DFT results

Experiment gives LaRh3B2 (P6/mmm) a volume of 13.63 Å³/atom (diffraction). Within GGA-PBEsol, the lanthanum rhodium boride LaRh$_3$B$_2$ (P6/mmm, hexagonal) is found to have a mean atomic volume of 13.4 A^3/atom.